Simulation summary

Calculations on CdPb2SSe2 [Imm2, No. 44] with mBEEF yield a volume per atom of 26.5 Å³ per atom. With PET-OMAD-S (machine-learned potential), we obtain for NbTa2W2 [I4mm, No. 107] a volume per atom of 16.8 Å³ per atom. With MACE-MPA-0+D3(BJ) (machine-learned potential), we obtain for Al4As7In4N [R3m, No. 160] (at 1 GPa) a volume per atom of 23.4 Å³ per atom. With DFT-PBEsol, we obtain for AgCuZn [P3m1, No. 156] a volume per atom of 14.0 Å³ per atom. Calculations on Sn2Ge3C [P3m1] (+1.2% biaxial strain in the (10-10) plane) with HISS yield a volume per atom of 22.2 Å³ per atom. Calculations on Zr4NiPd [P4/mmm] with EAM (force field) yield a volume per atom of 19.5 Å³ per atom. Calculations on B4V3 [Immm, No. 71] (-2% uniaxial strain along [100]) with HISS yield a volume per atom of 8.1 Å³ per atom. Measurements on unstrained B4V3 (Immm) find a volume of 8.52 Å³/atom (diffraction). With DFT-PBEsol, we obtain for GeSi5C5Sn [P3m1] (+0.8% biaxial strain in the (0001) plane) a volume per atom of 12.7 Å³ per atom. Calculations on CoRuScZr [P4mm, No. 99] (-1.2% biaxial strain in the (100) plane) with hybrid DFT (HSE06) yield a volume per atom of 15.9 Å³ per atom. With PET-MAD-S 1.6 (machine-learned potential), we obtain for LiZn3 [P6_3/mmc, No. 194] a volume per atom of 13.8 Å³ per atom. With MACE-MPA-0 (machine-learned potential), we obtain for Cu2S3Si [Imm2, No. 44] a volume per atom of 17.8 Å³ per atom. With hybrid DFT (HSE06), we obtain for Bi2GeRb4Sb2Sn3 [Cm, No. 8] a volume per atom of 38.9 Å³ per atom. With DFT (r2SCAN), we obtain for CSi7 [Cm, No. 8] a volume per atom of 17.3 Å³ per atom. Calculations on Cd2Mg3Se5 [R-3m, No. 166] with DFT (r2SCAN) yield a volume per atom of 21.5 Å³ per atom. Calculations on TaNO [I41md] (-1.5% biaxial strain in the (001) plane) with MS0 yield a volume per atom of 13.0 Å³ per atom. In the lab, unstrained TaNO (P21/c) shows a volume of 10.66 Å³/atom (diffraction). With rev-vdW-DF2, we obtain for Al4Bi4GaInP2 [Cm, No. 8] a volume per atom of 29.5 Å³ per atom.